Simulation summary

* PaTcTe₆S₄O₂₈ in P1: r²SCAN+rVV10 calculated band gap 1.2 eV
* Al₃FeTi₂ in R3̄m: r²SCAN calculated band gap 0.0 eV
* BiS₂ in C2/m: HSE calculated band gap 1.7 eV; vs measured: band gap 1.1 eV (monoclinic high-pressure phase, powder, UV-Vis-NIR spectroscopy)
* TiIn₄S₄ in P2₁/c: r²SCAN+rVV10 calculated band gap 1.2 eV
* ZnMg₃K₄P₄ in P4̄2m: HSE calculated band gap 2.2 eV
* CsPa3O2N4 in P-3m1: r²SCAN+rVV10 calculated band gap 1.4 eV
* Mg₇CuCa₂₄O₃₂ in Fmmm: PBE0 calculated band gap 3.9 eV
* In₁₅FeP₁₆ in I4̄3m: HSE calculated band gap 1.3 eV
* MgSi4C3N2 in I-4m2: r²SCAN+rVV10 calculated band gap 2.0 eV
* Re₂Mo₃Ba₃Rb₂O₂₀ in I4₁/a: r²SCAN calculated band gap 3.6 eV
* SnSr₆O₈ in Fm3̄m: HSE calculated band gap 4.0 eV
* Al₅C₃N in P6₃/mmc: HSE calculated band gap 2.3 eV; vs measured: Al5C3N (alloy, P63/mmc): band gap 2.2 eV
* Ba5Bi6TeCl30 in C2: HSEsol calculated band gap 2.0 eV
* Mo₂MgLiN₄ in P3̄m1: r²SCAN calculated band gap 0.0 eV
* Zn4Ti3Ge3O16 in R32: DD-RSH-CAM with spin-orbit coupling calculated band gap 6.6 eV
* KBa₇Cu₄As₇O₃₂S in Pm: HSE calculated band gap 3.8 eV
* AgSr₄O₆ in P1̄: HSE calculated band gap 1.4 eV
* W₃C₁₅As₂O₁₅ in P1̄: HSE calculated band gap 2.5 eV
* Zn₆CdSi₄₂P₆ in P3̄1m: HSE calculated band gap 0.9 eV
* Ga₃Cs₄BTe₈ in Cc: r²SCAN+rVV10 calculated band gap 1.4 eV
* Zn₄MgO₅ in I4̄: HSE calculated band gap 3.0 eV; vs measured: Mg0.2Zn0.8O (wurtzite, P63mc): band gap 3.58 eV (film, 300 K, UV-Vis transmittance and reflectance)
* WCaN₂ in P6₃/mmc: r²SCAN+rVV10 calculated band gap 0.4 eV
* Re₂Zn₄Te₅O₂₆ in P3̄: HSEsol calculated band gap 2.7 eV
* Ti₃Zn₂O₈ in P6₃mc: HSE calculated band gap 4.0 eV
* TiSi₂O₆ in C2: HSE calculated band gap 6.1 eV
* AlSi₃AsSe₆ in R3m: r²SCAN+rVV10 calculated band gap 0.9 eV
* Ga₅In₇O₁₈ in P6̄2m: HSE calculated band gap 3.1 eV
* Be₂Li₆O₅ in P1̄: DD-RSH-CAM calculated band gap 9.4 eV
* Ir₂MnW in P4/mmm: r²SCAN calculated band gap 0.0 eV
* Gd₁₆Si₈O₃₇ in P1: r²SCAN calculated band gap 2.6 eV
* PmCdF5 in P-1: HSE (remark: 4f levels left out) calculated band gap 6.2 eV
* La2S3 in I-42d: r²SCAN+rVV10 calculated band gap 2.2 eV; vs measured: La2S3 (phase not stated): band gap 2.8 eV